First-principles data

According to HISS, WMoRu3Rh3 (space group Amm2, No. 38) has a volume of 13.6 Å³/atom. At the DFT-r2SCAN level, CoCuSn8 (space group C222, No. 21) shows a density of states within about 0.2 eV of the Fermi level of 0.442 states/eV per atom. At the LAK level, BaSr2MgO (space group P4/mmm, No. 123) shows a volume of 32.5 Å³/atom. At the MACE-MPA-0 (machine-learned potential) level, Ti4HfC4 (space group I4/m, No. 87) shows a shear modulus (Hill average) of 152.5 GPa, a Young's modulus (Hill average) of 373.1 GPa, an elastic constant C11 of 433.1 GPa, an elastic constant C12 of 107.3 GPa, an elastic constant C13 of 115.1 GPa and an elastic constant C33 of 483.0 GPa. At the PET-MAD-S 1.6 (machine-learned potential) level, WTaGeSi3 (space group Amm2) (remark: without LO-TO splitting) shows a highest zone-center phonon frequency of 368 cm-1. According to DFT-HSE06, CaMnS2O8 (space group C2/m, No. 12) has a lattice constant a of 8.233 Å, a lattice constant b of 5.302 Å, a lattice constant c of 7.248 Å, a density of 3.015 g/cm³, a mean distance to the nearest neighbour of 1.594 Å and a β of the conventional cell of 91.58 °. According to DFT-HSE06, Zn4GaGe (space group Pmmm, No. 47) (remark: doubtful: it includes the strain energy of another functional's geometry) has a formation energy of 0.12 eV/atom. According to DFT-r2SCAN, gamma′-TaCo3 (+2.4% biaxial strain parallel to (111), zero out-of-plane strain) (remark: without LO-TO splitting) has a highest zone-center phonon frequency of 260 cm-1. At the SevenNet-l3i5 (machine-learned potential) level, MoCoAl2 (space group P4/mmm) (remark: not the ground state; doubtful: it relaxed to a cell whose proportions differ from the given one's by over 8%) shows an elastic constant C44 of 106.3 GPa, a Poisson's ratio (Hill average) of 0.364, a longitudinal speed of sound in a polycrystal of 6.034 km/s, a transverse speed of sound in a polycrystal of 2.791 km/s and an elastic Debye temperature of 391.3 K. According to DFT-HSE06, NaIn3 (space group I4/mmm, No. 139) (remark: without LO-TO splitting) has a highest zone-center phonon frequency of 168 cm-1. At the TPSSh level, Ba2FeH6 (space group Fm-3m) shows a calculated band gap of 2.55 eV. At the DFT-PBEsol level, germanium oxide (space group Pna21, No. 33) (remark: without LO-TO splitting) shows a highest zone-center phonon frequency of 910 cm-1. Measurements on GeO2 (rutile-type, P42/mnm) find a highest zone-centre phonon of 873 cm⁻¹ (300 K, micro-Raman spectroscopy). According to HSE12s+SOC, In2Ga2AsSb3 (space group Pmm2, No. 25) (remark: doubtful: the gap is so narrow that the bands may be crossed or inverted) has a calculated smallest direct gap of 0.075 eV. According to M08-HX, Cd4Hg2STe5 (space group P3m1, No. 156) (biaxial ε_∥ = -2%, (0001) plane) has a calculated smallest direct gap of 2.404 eV. According to PET-OMAD-S (machine-learned potential), A15 Mo3Ga (remark: without LO-TO splitting) has a highest zone-center phonon frequency of 265 cm-1. At the SOGGA level, IrPdCuGa (space group F-43m, No. 216) (remark: without LO-TO splitting) shows a highest zone-center phonon frequency of 224 cm-1. According to DFT-PBEsol, SrMgCu2Zn2 (space group P-3m1, No. 164) has a resistivity times mean free path, ρλ (along c) of 24.81 10⁻¹⁶ Ω m². According to N12-SX, KSnH (space group Ama2, No. 40) (biaxial ε_∥ = -2%, (001) plane) has a calculated smallest direct gap of 0.920 eV. At the DFT-HSE06 level, HfTi2C2N (space group P3m1, No. 156) (remark: doubtful: it includes the strain energy of another functional's geometry) shows a formation energy of -1.31 eV/atom. According to DFT-HSE06, SrAl2Sb2 (space group R-3m) has a calculated band gap of 0.37 eV. According to DFT-PBEsol, Nb2VAu9 (space group P-3m1, No. 164) (remark: without LO-TO splitting) has a highest zone-center phonon frequency of 173 cm-1. According to DFT-HSE06, Ge2SSe2Te (space group P3m1, No. 156) (remark: doubtful: it includes the strain energy of another functional's geometry) has a formation energy of -0.05 eV/atom. According to DFT-HSE06, CuAuAg4 (space group C2/m, No. 12) has a density of states within about 0.2 eV of the Fermi level of 0.224 states/eV per atom, a shear modulus (Hill average) of 24.98 GPa, a Young's modulus (Hill average) of 69.24 GPa, a Poisson's ratio (Hill average) of 0.386, a longitudinal speed of sound in a polycrystal of 3.436 km/s and a transverse speed of sound in a polycrystal of 1.482 km/s. At the DFT (LDA) level, RbBaHgSb (space group F-43m, No. 216) shows a hole mass (harmonic mean over directions) of 0.347 m_e.